rhombohedral ordered Ge0.125Si0.875 (R3m) (+1% isotropic strain within the (0001) plane) was studied in DFT (LDA), where its lattice constant a equals 3.884 Å, its lattice constant c equals 37.47 Å, its density equals 2.740 g/cm³, its mean distance to the nearest neighbour equals 2.351 Å, its shortest distance from Ge to its first shell of neighbours equals 2.381 Å and its longest distance from Ge to its first shell of neighbours equals 2.388 Å.

Within DFT (PBEsol), NbP (I41md) (at 4 GPa) is found to have a lattice constant a of 3.302 Å, a lattice constant c of 11.19 Å, a density of 6.745 g/cm³, a mean distance to the nearest neighbour of 2.502 Å, a shortest distance from P to its first shell of neighbours of 2.502 Å and a longest distance from P to its first shell of neighbours of 2.508 Å. In the lab, NbP (NbP type, room-temperature phase, I41md) at ambient pressure shows a = 3.325, c = 11.38 Å. In the lab, NbP (tetragonal, I41md) at ambient pressure shows a density of 6.5 g/cm³ (298 K).

Within DFT (PBE), LaYGa2O6 (R32) (at 10 GPa) is found to have a lattice constant a of 5.458 Å, a lattice constant c of 13.00 Å, a density of 6.880 g/cm³, a mean distance to the nearest neighbour of 2.026 Å, a shortest distance from Ga to its first shell of neighbours of 1.952 Å and a longest distance from Ga to its first shell of neighbours of 1.975 Å.

Within DFT (PBE), monoclinic ordered Ge0.375Si0.625 (Pm) is found to have a lattice constant a of 6.789 Å, a lattice constant b of 3.920 Å, a lattice constant c of 12.95 Å, a density of 3.454 g/cm³, a mean distance to the nearest neighbour of 2.393 Å and a β of the conventional cell of 90.00 °.

trigonal scandium indium aluminum nitride (ScInAlN3) (P3m1) (-4.5% [1-100] uniaxial strain) was studied in DFT (LDA), where its lattice constant a equals 3.007 Å, its lattice constant c equals 7.617 Å, its density equals 6.187 g/cm³, its mean distance to the nearest neighbour equals 2.083 Å, its shortest distance from N to its first shell of neighbours equals 2.001 Å and its longest distance from N to its first shell of neighbours equals 2.297 Å.

Within DFT (PBE), trigonal PbSiC2 (P3m1) (-1% isotropic strain within the (0001) plane) is found to have a lattice constant a of 3.373 Å, a lattice constant c of 5.725 Å, a density of 7.635 g/cm³, a mean distance to the nearest neighbour of 1.978 Å, a shortest distance from Pb to its first shell of neighbours of 2.186 Å and a longest distance from Pb to its first shell of neighbours of 2.324 Å.

Within DFT (r2SCAN), Li2TaNbO6 (C2) is found to have a lattice constant a of 5.050 Å, a lattice constant b of 9.628 Å, a lattice constant c of 5.038 Å, a density of 5.327 g/cm³, a mean distance to the nearest neighbour of 1.980 Å and a β of the conventional cell of 102.4 °.

Within DFT (PBE), Ta11Nb2Cr6Fe7 (R-3m) is found to have a lattice constant a of 4.914 Å and a lattice constant c of 55.03 Å.

orthorhombic calcium titanium oxide (CaTi2O4) (Cmcm) (-1.6% [010] uniaxial strain) was studied in DFT (PBE), where its lattice constant a equals 3.091 Å, its lattice constant b equals 9.654 Å, its lattice constant c equals 10.18 Å, its density equals 4.371 g/cm³, its mean distance to the nearest neighbour equals 2.058 Å and its shortest distance from Ti to its first shell of neighbours equals 1.980 Å. When CaTi2O4 (orthorhombic CaTi2O4 type (Bbmm), Cmcm) is measured, a = 9.718, b = 9.96, c = 3.14 Å (Bbmm setting, single crystal X-ray diffraction, on the paper's own axes).

Within DFT (PBEsol), orthorhombic tantalum pentoxide (Ta2O5) (Pmm2) (+2% isotropic strain within the (001) plane) is found to have a lattice constant a of 3.911 Å, a lattice constant b of 7.456 Å, a lattice constant c of 6.118 Å, a density of 8.227 g/cm³, a mean distance to the nearest neighbour of 1.953 Å and a shortest distance from Ta to its first shell of neighbours of 1.928 Å. When unstrained Ta2O5 (phase not stated) is measured, the density is 8.2 g/cm³ (given as specific gravity).

monoclinic ordered Mg0.375Zn0.625O (Pm) (+1% [001] uniaxial strain) was studied in DFT (LDA), where its lattice constant a equals 7.526 Å, its lattice constant b equals 3.213 Å, its lattice constant c equals 7.630 Å, its density equals 4.768 g/cm³, its mean distance to the nearest neighbour equals 1.950 Å and its shortest distance from O to its first shell of neighbours equals 1.940 Å.

Within DFT (PBE), chalcopyrite copper aluminum disulfide (-2% [001] uniaxial strain) is found to have a lattice constant a of 5.391 Å, a lattice constant c of 10.36 Å, a density of 3.412 g/cm³, a mean distance to the nearest neighbour of 2.293 Å, a shortest distance from Al to its first shell of neighbours of 2.281 Å and a longest distance from Al to its first shell of neighbours of 2.281 Å. As measured, unstrained CuAlS2 (chalcopyrite, I-42d) has a = 5.323, c = 10.44 Å (298 K) and a density of 3.47 g/cm³.

orthorhombic hafnium tungsten oxide (Hf3WO8) (Cmmm) (-0.5% isotropic strain within the (001) plane) was studied in DFT (PBE), where its lattice constant a equals 6.788 Å, its lattice constant b equals 6.870 Å, its lattice constant c equals 6.370 Å, its density equals 9.472 g/cm³, its mean distance to the nearest neighbour equals 2.052 Å and its shortest distance from Hf to its first shell of neighbours equals 2.071 Å.

orthorhombic intermetallic Mo5Ag2 (Fmmm) (-2.25% isotropic strain within the (001) plane) was studied in DFT (r2SCAN), where its lattice constant a equals 3.111 Å, its lattice constant b equals 4.232 Å, its lattice constant c equals 33.26 Å, its density equals 10.55 g/cm³, its mean distance to the nearest neighbour equals 2.626 Å and its shortest distance from Ag to its first shell of neighbours equals 2.626 Å.

demicheleite-(Br) (bismuth sulfobromide) (+1.5% [010] uniaxial strain) was studied in PBE+D3(BJ), where its lattice constant a equals 8.141 Å, its lattice constant b equals 4.115 Å, its lattice constant c equals 9.634 Å, its density equals 6.606 g/cm³, its mean distance to the nearest neighbour equals 2.766 Å and its shortest distance from Bi to its first shell of neighbours equals 2.626 Å. In experiments on BiSBr (Pnma), a = 8.155, b = 4.064, c = 9.86 Å (powder X-ray diffraction, on the paper's own axes). In experiments on unstrained BiSBr (Pnma), the density is 6.83 g/cm³ (298 K, X-ray).

Within DFT (PBEsol), SnSi6C7 (R3m) (-1.5% uniaxial strain along [0001]) is found to have a lattice constant a of 3.154 Å, a lattice constant c of 53.48 Å, a density of 4.014 g/cm³, a mean distance to the nearest neighbour of 1.879 Å, a shortest distance from Si to its first shell of neighbours of 1.826 Å and a longest distance from Si to its first shell of neighbours of 1.919 Å.

Within DFT (r2SCAN), tetragonal BaTiO3 (P4mm) is found to have a lattice constant a of 3.973 Å, a lattice constant c of 4.110 Å, a density of 5.969 g/cm³, a mean distance to the nearest neighbour of 2.085 Å, a shortest distance from O to its first shell of neighbours of 1.822 Å and a longest distance from O to its first shell of neighbours of 1.993 Å. In the lab, BaTiO3 (P4mm) shows a = 3.99 Å and a density of 6.02 g/cm³ (300 K).

Within rev-vdW-DF2, GeZnSSe (P-6m2) (at 1.5 GPa) is found to have a lattice constant a of 3.783 Å, a lattice constant c of 16.19 Å, a density of 4.121 g/cm³, a mean distance to the nearest neighbour of 2.405 Å, a shortest distance from Zn to its first shell of neighbours of 2.218 Å and a longest distance from Zn to its first shell of neighbours of 2.218 Å.

trigonal intermetallic Au3Cu3Sn5Bi (P3m1) was studied in DFT (r2SCAN), where its lattice constant a equals 4.297 Å, its lattice constant c equals 15.96 Å, its density equals 10.30 g/cm³ and its mean distance to the nearest neighbour equals 2.696 Å.

Within DFT (r2SCAN), orthorhombic intermetallic NbTa5IrPt (Pmm2) (-1% isotropic strain within the (100) plane) is found to have a lattice constant a of 5.194 Å, a lattice constant b of 5.114 Å, a lattice constant c of 5.085 Å, a density of 17.02 g/cm³, a mean distance to the nearest neighbour of 2.627 Å and a shortest distance from Ta to its first shell of neighbours of 2.533 Å.

Within rev-vdW-DF2, trigonal ordered MoSe0.5Te1.5 (P3m1) (+1.5% [11-20] uniaxial strain) is found to have a lattice constant a of 3.480 Å, a lattice constant c of 13.75 Å, a density of 7.459 g/cm³, a mean distance to the nearest neighbour of 2.668 Å, a shortest distance from Se to its first shell of neighbours of 2.565 Å and a longest distance from Se to its first shell of neighbours of 2.578 Å.

Ge3Si3N8 (C2) was studied in DFT (PBEsol), where its lattice constant a equals 9.399 Å, its lattice constant b equals 6.663 Å, its lattice constant c equals 6.601 Å, its density equals 4.662 g/cm³, its mean distance to the nearest neighbour equals 1.769 Å and its β of the conventional cell equals 134.5 °.

orthorhombic ordered Hf0.25Zr0.75O2 (Amm2) (+1.5% isotropic strain within the (001) plane) was studied in DFT (PBE), where its lattice constant a equals 3.669 Å, its lattice constant b equals 7.335 Å, its lattice constant c equals 10.48 Å, its density equals 6.834 g/cm³, its mean distance to the nearest neighbour equals 2.089 Å and its shortest distance from Hf to its first shell of neighbours equals 2.079 Å.

GaAl2P3 (P3m1) was studied in DFT (LDA), where its lattice constant a equals 3.833 Å, its lattice constant c equals 9.388 Å, its density equals 3.011 g/cm³, its mean distance to the nearest neighbour equals 2.345 Å, its shortest distance from Al to its first shell of neighbours equals 2.347 Å and its longest distance from Al to its first shell of neighbours equals 2.355 Å.